Simulation summary

formula	space group	system	theory	average volume per atom [Å³ per atom]	observed
SrCrO3 (strontium chromite)	P4/mmm, No. 123	-	r2SCAN+U	11.1	-
Al2CCl2	R-3m, No. 166	-	r2SCAN+rVV10	16.9	-
Ba8Hf3Ta4O24	P-3m1, No. 164	-	r²SCAN	14.4	-
YMgO	Cmce	-	r²SCAN	21.0	-
Nb2W3Re3N12	P-62m, No. 189	-	PBEsol	10.9	-
MgMoN2	P-6m2	-	r²SCAN	9.7	MgMoN2 (P63/mmc): volume 9.68 Å³/atom (298 K, diffraction)
BiP7	P2_13, No. 198	-	r²SCAN	29.2	-
BaAg7FeV7F48	Cm, No. 8	-	r²SCAN	14.2	-
Mn3(AsO4)2 (manganese orthoarsenate)	P4_332, No. 212	-	r2SCAN+U	11.8	Mn3(AsO4)2 (P21/c): volume 13.01 Å³/atom (293 K, diffraction)
Ca5Mg4Ge4	I4/m, No. 87	-	r²SCAN	24.4	-
AgTa3S6	P321, No. 150	-	r2SCAN+rVV10	20.4	-
YPdCu4	F-43m	-	r²SCAN	14.3	-
Cd2Au2O7	Fd-3m, No. 227	-	r2SCANh	12.0	-
rhombohedral diantimony triselenide	R-3m, No. 166	NSP calculation	r2SCAN+rVV10	27.2	Sb2Se3 (Pnma): volume 27.09 Å³/atom (diffraction)
Ni20Ga3B6	Fm-3m, No. 225	-	r²SCAN	9.7	-
KAc2Te3	P6_3/mmc, No. 194	-	r2SCAN+rVV10	39.5	-
KLa3NiPtTe3	R-3m, No. 166	-	r2SCAN+D4	31.1	-
Cs2Ba3Au18	R-3m, No. 166	-	r2SCAN+rVV10	24.2	-
SmCoGe2	Immm, No. 71	-	r²SCAN	17.9	-
Hg30Be8SnTcSe40	P1, No. 1	-	r2SCAN+rVV10	26.0	-
Hf2CuAl9	P4/mmm, No. 123	-	r²SCAN	16.1	-
HgMn6O13	P-1, No. 2	-	r2SCAN+U	12.3	-
BeCrO4 (beryllium chromate)	I-4, No. 82	-	r2SCAN+rVV10	13.6	-
LaCoGe2	Cmcm	-	r²SCAN	19.4	-